DFT results

AlInPAs (space group R3m), +2% biaxial strain in the (10-10) plane
functional: PBEsol
out-of-plane strain normal to (10-10): -1.427 %

Mo2S2SeTe (space group P3m1), -1.5% biaxial strain in the (0001) plane
functional: PBE+D3(BJ)
strain energy E_s: 6.829 meV per atom
⟨σ_∥⟩ (tension positive): -3.714 GPa

WN (space group P63/mmc)
functional: PBE
lowest zone-center optical phonon frequency (negative if imaginary): 76.17 cm-1

TiHfSrBaO6 (space group Pmm2)
functional: LDA
E_form: -3.7 eV atom⁻¹

Sc2LuLaO6 (space group P4/mmm)
functional: SevenNet-0 (machine-learned potential)
lowest zone-center optical phonon frequency (negative if imaginary): -211.2 cm-1

TiZrBa2O6 (space group Fm-3m), +1.5% biaxial strain in the (001) plane
functional: PBEsol
m_e*: 0.61 m₀

MnP-type PtGe, +2.25% biaxial strain in the (001) plane
functional: LDA
cell length a: 5.828 Å
lattice parameter b: 3.752 Å
unit-cell edge length c: 5.900 Å
D_calc: 13.78 g/cc
mean nearest-neighbour (NN) spacing: 2.477 Å
minimum first-shell distance around Pt: 2.477 Å
experimental value: PtGe (Pnma): a = 5.75, b = 3.72, c = 6.11 Å (powder, X-ray diffraction, on the paper's own axes)

AlInN2 (space group Cm), +3% uniaxial strain along [100]
functional: RPBE
remark: doubtful
directional harmonic mean hole mass ⟨1/m_h*⟩⁻¹: 0.415 m₀

Ru5Nb2Ta3 (space group P4/mmm), -2% biaxial strain in the (110) plane
functional: PBEsol
remark: doubtful
strain energy E_s: 12.07 meV per atom

InScN2 (space group P4/mmm), +1.12% shear strain between [100] and [001]
functional: MACE-MPA-0 (machine-learned potential)
lowest zone-center optical phonon frequency (negative if imaginary): 145.5 cm-1

BiCdO2Cl (space group P21/m), -1% uniaxial strain along [001]
functional: PBE+D3(BJ)
remark: doubtful
directional harmonic mean hole mass ⟨1/m_h*⟩⁻¹: 2.295 m₀

Au2RbKO4 (space group Amm2)
functional: PBE+D3
remark: doubtful: it relaxed to a cell whose proportions differ from the given one's by over 8%
atomic volume: 20 Å3/atom

D023 Al3Hf (space group I4/mmm), at 10 GPa
functional: LAK
mean density of states in a window of roughly ±0.2 eV centred on E_F: 0.257 states/eV per atom

rock-salt CsCl (space group Fm-3m)
functional: PBE
remark: without LO-TO splitting
highest Γ-point phonon frequency: 88 cm-1
experimental value: CsCl (Pm-3m): highest zone-centre phonon = 101 cm⁻¹ (film, far-infrared transmission)

hexagonal GaP, -0.75% biaxial strain in the (0001) plane
functional: PBE
remark: without LO-TO splitting
highest Γ-point phonon frequency: 357 cm-1
experimental value: unstrained GaP (zinc blende, F-43m): highest zone-centre phonon = 367.3 cm⁻¹ (300 K, Raman scattering)

Ge2CN4 (space group Aea2)
functional: PBEsol
D_calc: 3.415 g/cc
mean nearest-neighbour (NN) spacing: 1.568 Å
cell length a: 5.674 Å
unit-cell edge length c: 5.108 Å

BiNaS2 (space group P-6m2)
functional: PET-OMAD-S (machine-learned potential)
E_form: -0.4 eV atom⁻¹

Al2LaGe2 (space group P-3m1)
functional: PBE+D3(BJ)
E_form: -0.5 eV atom⁻¹

Al4PtCuCo2 (space group P1), +1.6% uniaxial strain along [001]
functional: PBEsol
atomic volume: 13 Å3/atom

NaCl-type LaN
functional: PBE
E_form: -1.3 eV atom⁻¹
experimental value: formation enthalpy = -303.34 kJ/mol (rock-salt, 298 K)

Ta2SrLi2S7 (space group I4/mmm)
functional: PBEsol
mean density of states in a window of roughly ±0.4 eV centred on E_F: 0.159 states/eV per atom

BiSbSeTe2, 2D form
functional: HSE06@PBE
computed lowest direct bandgap: 1.452 eV

Zn2CdMgS4 (space group Cm)
functional: PBEsol
mean bond length between the S site and its 4 nearest neighbours: 2.407 Å

Li2NiTa2O7 (space group Cmcm)
functional: PBE+U
E_form: -2.7 eV atom⁻¹